First-principles data

TiHfO4 (I4_1/a, tetragonal)
functional: DFT (PBEsol)
computed energy gap: 3.20 eV
measured: TiHfO4 (orthorhombic, Pbcn): optical gap = 3.42 eV (nanostructure, nanocrystalline sputtered film, allowed indirect transition, optical transmission)

PbSnGe2Se4 (P4/mmm, tetragonal)
functional: DFT-LDA
computed energy gap: 0.00 eV

(11-20)-oriented wurtzite CdS surface (P6_3mc, hexagonal), 10.5 Å thick film
functional: PW91
computed energy gap: 1.66 eV
measured: bulk CdS (P63mc): band gap = 2.42 eV

(001)-oriented NaAsF6 surface (Fm-3m, cubic), 12.1 Å thick film
functional: HSE06 hybrid DFT
computed energy gap: 7.54 eV

Bi2O2Te (I4/mmm, tetragonal)
functional: PBE+D3(BJ)
computed energy gap: 0.00 eV

SnGe (P63mc), (10-10) surface, 3.7 Å film, hydrogen-capped
functional: DFT (PBEsol)
computed energy gap: 1.30 eV

(0001)-oriented AgLi2P surface (P6_3/mmc, hexagonal), 15.3 Å thick film
functional: DFT (PBE)
computed energy gap: 0.00 eV

Ag4BrClI2 (I4mm, tetragonal)
functional: DFT-LDA
computed energy gap: 0.80 eV

(100)-oriented ThOSe surface (P4/nmm, tetragonal), 10.0 Å thick film
functional: DFT-LDA
computed energy gap: 1.37 eV
measured: bulk ThOSe (P4/nmm): band gap = 1.65 eV (single crystal, single-crystal optical absorption)

In2SeS (Pmn2_1, orthorhombic)
functional: DFT (PBE)
computed energy gap: 1.21 eV

Li2GaPTe, (110) film, about 10 Å thick (on the ordered crystal's own axes), with Ag for the outermost Li
functional: DFT (PBEsol)
computed energy gap: 0.00 eV

(11-20)-oriented 6R-CaGe2 surface, 6.0 Å thick film
functional: LAK
computed energy gap: 0.00 eV

SnVSe4 (C2/m, monoclinic)
functional: DFT-LDA
computed energy gap: 0.00 eV

Sb2Se3 (Pnma, orthorhombic), 2D form, 2-layer
functional: HSE06@PBE
computed energy gap: 1.22 eV
measured: bulk Sb2Se3 (orthorhombic, Pnma): band gap = 1.2 eV (0 K, approximate)

BiSb3Se2Te4 (Pm)
functional: HSE06@PBE
remark: doubtful: the step to a band edge, which was taken from another method's bands, may not hold here
computed energy gap: 0.00 eV

(110)-oriented fcc Ti surface, 18.6 Å thick film
functional: WC
computed energy gap: 0.00 eV
measured: bulk Ti (hexagonal): band gap = 0 eV (a metal, no gap)